DFT results

Ca4CdAs (P4/mmm, tetragonal) / r2SCAN+D3(BJ) / mean atomic volume 31.7 Å3/atom
NbV2SiC4 (P3m1, trigonal) / GGA-PBEsol / mean atomic volume 11.6 Å3/atom
Pt2CoAl3 (P4/mmm, tetragonal), under uniaxial strain of +1.5% in the [110] direction / HSE / mean atomic volume 13.3 Å3/atom
L21 Cu2ZnAl (Fm-3m) / rSCAN / mean atomic volume 12.7 Å3/atom
In3AlSb4 (I-42m) / PET-OMAD-S (machine-learned potential) / mean atomic volume 33.1 Å3/atom
Hf2CN4 (P-3m1, trigonal) / vdW-DF / mean atomic volume 12.8 Å3/atom
Nb4Rh4SbP3 (P-43m, cubic) / SOGGA / mean atomic volume 16.9 Å3/atom
MgBeGe2P4 (I-4, tetragonal) / vdW-DF3-opt2 / mean atomic volume 19.7 Å3/atom
Ag3Cu2In (P-6m2, hexagonal) / r²SCAN / mean atomic volume 16.4 Å3/atom
barium trisulfide (BaS3) (Aea2, orthorhombic) / vdW-DF3-opt2 / mean atomic volume 27.7 Å3/atom; vs expt.: BaS3 (P21212): volume 24.16 Å³/atom (diffraction)
Mg2Zn2SSe3 (P3m1, trigonal) / HSE / mean atomic volume 23.9 Å3/atom
ordered InP0.25As0.75 (C2/m, monoclinic) / r²SCAN / mean atomic volume 22.4 Å3/atom
β-nickel monoaluminide / r2SCAN-L / mean atomic volume 11.8 Å3/atom; vs expt.: volume 11.96 Å³/atom (diffraction)
RuNi2Cu (P-6m2, hexagonal), +1% (11-20) biaxial strain / r²SCAN / mean atomic volume 11.8 Å3/atom
Ga2AlAsP4 (Amm2, orthorhombic) / MACE-MPA-0 (machine-learned potential) / mean atomic volume 21.4 Å3/atom
GdCoSi (P4/nmm, tetragonal) / GGA-PBEsol / mean atomic volume 17.1 Å3/atom
Na2LiAg3C6 (R32, rhombohedral), under uniaxial strain of +1.5% in the [11-20] direction / PET-MAD-S 1.6 (machine-learned potential) / mean atomic volume 19.9 Å3/atom
Y6WO12 (R-3, rhombohedral) / PET-OMAD-S (machine-learned potential) / mean atomic volume 13.3 Å3/atom; vs expt.: volume 13.45 Å³/atom (diffraction)
hexagonal close-packed titanium, under uniaxial strain of +1% in the [0001] direction / r²SCAN / mean atomic volume 17.4 Å3/atom; vs expt.: unstrained Ti (P63/mmc): volume 17.64 Å³/atom (diffraction)
Ti3CN2 (I4/mmm, tetragonal) / LDA / mean atomic volume 9.3 Å3/atom
SrZnPd4 (Cmmm, orthorhombic) / r²SCAN / mean atomic volume 18.2 Å3/atom
ordered AlAs0.5Sb0.5 (P-4m2, tetragonal), +1.2% (001) biaxial strain / GGA-PBEsol / mean atomic volume 26.3 Å3/atom
Sb4GaNAs4 (I-4, tetragonal) / HSE / mean atomic volume 24.3 Å3/atom
Ga3Al3N5As (P3m1, trigonal) / r²SCAN / mean atomic volume 12.5 Å3/atom
CrB-type ZrAl (Cmcm, orthorhombic) / GGA-PBEsol / mean atomic volume 19.2 Å3/atom
barium disulfide (BaS2) (Immm, orthorhombic) / MACE-MPA-0 (machine-learned potential) / mean atomic volume 31.9 Å3/atom; vs expt.: BaS2 (C2/c): volume 29.04 Å³/atom (diffraction)
LaLuO3 (Pnma), -2% uniaxial strain along [100] / PET-OMat-S (machine-learned potential) / mean atomic volume 14.6 Å3/atom
In3Sn (Pm-3m, cubic) / HSE / mean atomic volume 27.2 Å3/atom
ZrTi2Si6 (C222, orthorhombic) / GGA-PBEsol / mean atomic volume 14.7 Å3/atom
Nb2Ti2CN (Pm, monoclinic) / GGA-PBEsol (remark: doubtful: it relaxed to a cell whose proportions differ from the given one's by over 8%) / mean atomic volume 13.0 Å3/atom
Nb10ReNi (I4/mmm, tetragonal) / r²SCAN / mean atomic volume 17.1 Å3/atom
scheelite-type scandium vanadate / r²SCAN / mean atomic volume 10.4 Å3/atom; vs expt.: ScVO4 (I41/amd): volume 11.79 Å³/atom (296 K, diffraction)